Computed values

Compound	Symmetry	Case	measured	Theory	Remark	Result
zinc-blende ZnS	-	-	volume 19.78 Å³/atom (diffraction)	DFT-HSE06	-	V/N 20.0 A^3/atom
C$_5$N$_4$	R3c, no. 161	-	-	rev-vdW-DF2	-	elastic tensor component C$_{33}$ 30.56 GPa; elastic tensor component C$_{44}$ 7.08 GPa; ν (Hill average) 0.150
Xe	P6$_3$/mmc, no. 194	at p = 8 GPa	-	PBEsol+D3	-	V/N 35.2 A^3/atom
Ti$_3$Co$_2$Au$_3$	P$\bar{6}$2m, no. 189	at p = 2 GPa	-	EAM (force field)	-	V/N 16.0 A^3/atom
Mn2Fe2Pt3	Imm2	-	-	DFT-PBEsol	doubtful	calculated density 14.85 g cm⁻³; mean nearest-neighbor separation 2.482 angstrom; a-axis length 2.647 angstrom; lattice parameter b 3.588 angstrom; c-axis length 19.00 angstrom; mean distance d$_{avg}$ of the 14 nearest atoms from the Pt site 2.846 angstrom
Sr$_2$In$_6$Si	P$\bar{3}$m1, no. 164	-	-	DFT-HSE06	-	compression modulus 41 GPa
ZrTa$_3$Ge$_2$	Fmm2, no. 42	-	-	PET-OMAD-S (machine-learned potential)	-	compression modulus 171 GPa
LaPt$_4$AuGa$_2$	R$\bar{3}$m, no. 166	-	-	DFT-r2SCAN	-	V/N 18.6 A^3/atom
Cd$_5$Hg$_2$Se$_7$	R3m, no. 160	-	-	DFT-PBEsol	-	V/N 28.5 A^3/atom
ZnGaAlS$_4$	I$\bar{4}$, no. 82	-	-	DFT-r2SCAN	-	a-axis length 5.303 angstrom; c-axis length 10.38 angstrom; calculated density 3.302 g cm⁻³; mean nearest-neighbor separation 2.276 angstrom; d$_{min}$(Zn–first shell) 2.342 angstrom; distance from zinc to the furthest atom in its first coordination sphere 2.342 angstrom
Fe$_2$Al$_2$Si	P$\bar{3}$m1, no. 164	-	-	DFT-HSE06	-	frequency of the lowest Γ-point optical mode (negative values denote imaginary frequencies) 128.4 cm^-1
In$_3$Al$_2$Sb$_4$As	Imm2, no. 44	-	-	DFT-r2SCAN	-	formation energy from the elements -0.27 eV/atom